Computed values

Formula & Symmetry & Case & lab value & Theory & Remark & Result \\
\hline
Ti$_{3}$Nb$_{2}$N$_{5}$ & No. 166 & 6 GPa & - & LDA & - & a-axis length 2.973 Å; lattice parameter c 36.99 Å; density 7.027 g/cm3; average nearest-neighbor distance 2.096 Å; shortest N–X distance (X in the first shell) 2.073 Å; longest N bond length in the first coordination shell 2.166 Å \\
Sr$_{3}$Ni$_{2}$O$_{5}$ & No. 71 & -1.2% biaxial strain parallel to (100) & - & PBE & - & a-axis length 3.609 Å; unit cell dimension b 3.779 Å; lattice parameter c 20.13 Å; density 5.568 g/cm3; average nearest-neighbor distance 2.091 Å; shortest Ni–X distance (X in the first shell) 1.889 Å \\
Ga$_{4}$TeSe$_{2}$S & No. 156 & - & - & PBE+D3(BJ) & - & a-axis length 3.809 Å; lattice parameter c 15.96 Å; density 4.940 g/cm3; average nearest-neighbor distance 2.467 Å \\
Hf2ZrSi3N8 & P1 & +1% biaxial strain in the (010) plane & - & PBEsol & - & a-axis length 5.780 Å; unit cell dimension b 5.706 Å; lattice parameter c 5.808 Å; density 6.546 g/cm3; average nearest-neighbor distance 1.807 Å; shortest Zr–X distance (X in the first shell) 1.971 Å \\
CuInCl$_{4}$ & No. 65 & 6 GPa & - & PBEsol & doubtful & a-axis length 7.939 Å \\
TaNbFe4In2 & R-3m & +2.4% biaxial strain in the (0001) plane & - & PBE & - & a-axis length 4.433 Å; lattice parameter c 20.88 Å; density 10.19 g/cm3; average nearest-neighbor distance 2.602 Å; shortest Ta–X distance (X in the first shell) 2.589 Å; longest Ta bond length in the first coordination shell 2.707 Å \\
MoReS4 & R3m & - & - & rev-vdW-DF2 & - & a-axis length 3.175 Å; lattice parameter c 36.43 Å; density 6.428 g/cm3; average nearest-neighbor distance 2.408 Å \\
ilmenite-type lithium metaniobate & No. 148 & - & a = 5.212, c = 14.356 Å (powder, Powder X-ray Rietveld refinement); LiNbO3 (R3c): density = 4.64 g/cm³ (298 K) & PBEsol & - & a-axis length 5.195 Å; lattice parameter c 14.18 Å; density 4.445 g/cm3; average nearest-neighbor distance 1.936 Å; shortest O–X distance (X in the first shell) 1.886 Å; longest O bond length in the first coordination shell 2.239 Å \\